Computed values

GeSi4C (P3m1), -1% biaxial strain in the (0001) plane; vdW-DF-cx; DOS within ~0.2 eV of E<sub>F</sub> 0.150 states/eV per atom
B1 ZrN; PBE; DOS within ~0.2 eV of E<sub>F</sub> 0.335 states/eV per atom; mean Fermi speed 10.22 10⁵ m/s; Hill-averaged shear modulus G<sub>H</sub> 151.1 GPa; VRH-averaged elastic modulus E 377.1 GPa; elastic stiffness constant C<sub>11</sub> 528.8 GPa; elastic stiffness constant C<sub>12</sub> 109.5 GPa; vs experiment: shear modulus 153 GPa (rock salt, average shear modulus), Young's modulus 510 GPa (fcc), C11 471 GPa (295 K, neutron scattering), C12 88 GPa (295 K, neutron scattering)
Fe<sub>5</sub>Ni<sub>2</sub>Pt (Pm), at 6 GPa; rVV10; DOS within ~0.2 eV of E<sub>F</sub> 1.257 states/eV per atom; spin polarisation near the Fermi level -14.09 %; maximum spin magnetic moment on a single atom 2.450 Bohr magnetons
Sn<sub>2</sub>Si<sub>3</sub>C<sub>4</sub>Ge (P3m1); rSCAN; DOS within ~0.2 eV of E<sub>F</sub> 0.152 states/eV per atom